Simulation summary

With r2SCAN, we obtain for xenotime-type ScAsO4 a shear modulus of 77 GPa and a Young's modulus of 199 GPa.

Calculations on ZnIn2SnO6 in R3 with r2SCAN yield a shear modulus of 69 GPa and a Young's modulus of 184 GPa.

Calculations on KSrBr3 (potassium strontium bromide) in R-3 with r2SCAN+rVV10 yield a shear modulus of 5 GPa and a Young's modulus of 13 GPa.

With r2SCAN+U, we obtain for PbMn2O6 (lead manganese oxide) in P-31m a shear modulus of 90 GPa and a Young's modulus of 233 GPa.

Calculations on InF3 (indium fluoride) in R-3c with r2SCAN yield a shear modulus of 22 GPa and a Young's modulus of 49 GPa.

With r2SCAN, we obtain for ZrNi2Al5 intermetallic in I4/mmm a shear modulus of 95 GPa and a Young's modulus of 230 GPa.

With r2SCAN, we obtain for L12 Ti3Al a shear modulus of 68 GPa and a Young's modulus of 169 GPa. Experimentally, Ti3Al (P63/mmc) has a shear modulus of 59 GPa. Experimentally, Ti3Al (α2, P63/mmc) has a Young's modulus of 145 GPa.

With r2SCAN, we obtain for hexagonal OsB a shear modulus of 233 GPa and a Young's modulus of 579 GPa.

Calculations on Nb3Fe8Al intermetallic in P3m1 with r2SCAN yield a shear modulus of 97 GPa and a Young's modulus of 243 GPa.

Calculations on CuAlTeS in Cc with r2SCAN+rVV10 yield a shear modulus of 32 GPa and a Young's modulus of 84 GPa.

With r2SCAN, we obtain for ThB2C in R-3m a shear modulus of 131 GPa and a Young's modulus of 318 GPa.

With r2SCAN, we obtain for NbMoO4 (niobium molybdenum oxide) in Cmmm a shear modulus of 78 GPa and a Young's modulus of 209 GPa.

Calculations on Ti5CuSb2 (titanium copper antimonide) in I4/mcm with r2SCAN yield a shear modulus of 61 GPa and a Young's modulus of 157 GPa.

Calculations on Na4Sn3S8 in C2/c with r2SCAN+rVV10 yield a shear modulus of 13 GPa and a Young's modulus of 35 GPa.

Calculations on cubic perovskite KMgH3 with r2SCAN yield a shear modulus of 35 GPa and a Young's modulus of 80 GPa.

With r2SCAN, we obtain for PtCrO4 (platinum chromium oxide) in Cmmm a shear modulus of 101 GPa and a Young's modulus of 267 GPa.

Calculations on AgAsO3 in R-3 with r2SCAN yield a shear modulus of 32 GPa and a Young's modulus of 88 GPa.

Calculations on Mg2O(OH)2 in P-3m1 with r2SCAN+rVV10 yield a shear modulus of 45 GPa and a Young's modulus of 112 GPa.

Calculations on matlockite-type BaBrF in P4/nmm with r2SCAN+rVV10 yield a shear modulus of 21 GPa and a Young's modulus of 54 GPa.

With r2SCAN+rVV10, we obtain for chalcopyrite CuGaS2 in I-42d a shear modulus of 39 GPa and a Young's modulus of 102 GPa.

With r2SCAN, we obtain for Sr2Ca2Sb2O in I4/mmm a shear modulus of 35 GPa and a Young's modulus of 85 GPa.

Calculations on Sc4HfN4 in R-3m with r2SCAN yield a shear modulus of 95.7 GPa and a Young's modulus of 240 GPa.

With r2SCAN, we obtain for NdFe2Al intermetallic in Pmma a shear modulus of 47 GPa and a Young's modulus of 117 GPa.

Calculations on KCo2Se2 (potassium cobalt selenide) in I4/mmm with r2SCAN yield a shear modulus of 25 GPa and a Young's modulus of 62 GPa.

With r2SCAN, we obtain for FeB-type MnB in Pnma a shear modulus of 194 GPa and a Young's modulus of 471 GPa.

Calculations on Sr4Nb5O15 (strontium niobium oxide) in C2/m with r2SCAN yield a shear modulus of 103 GPa and a Young's modulus of 262 GPa.

With r2SCAN, we obtain for cubic spinel Zn2GeO4 in Fd-3m a shear modulus of 75 GPa and a Young's modulus of 199 GPa.

Calculations on Mg7In5 in C2/m with r2SCAN yield a shear modulus of 11 GPa and a Young's modulus of 32 GPa.

With r2SCAN, we obtain for Zr2MoIn intermetallic in P4/mmm a shear modulus of 48 GPa and a Young's modulus of 127 GPa.

Calculations on BaNi2Ga5 intermetallic in Immm with r2SCAN yield a shear modulus of 49 GPa and a Young's modulus of 118 GPa.

With r2SCAN+rVV10, we obtain for Ag2HgGeTe4 in I-4 a shear modulus of 14 GPa and a Young's modulus of 37 GPa.

With r2SCAN, we obtain for PdIrO4 (palladium iridium oxide) in P2/m a shear modulus of 94 GPa and a Young's modulus of 244 GPa.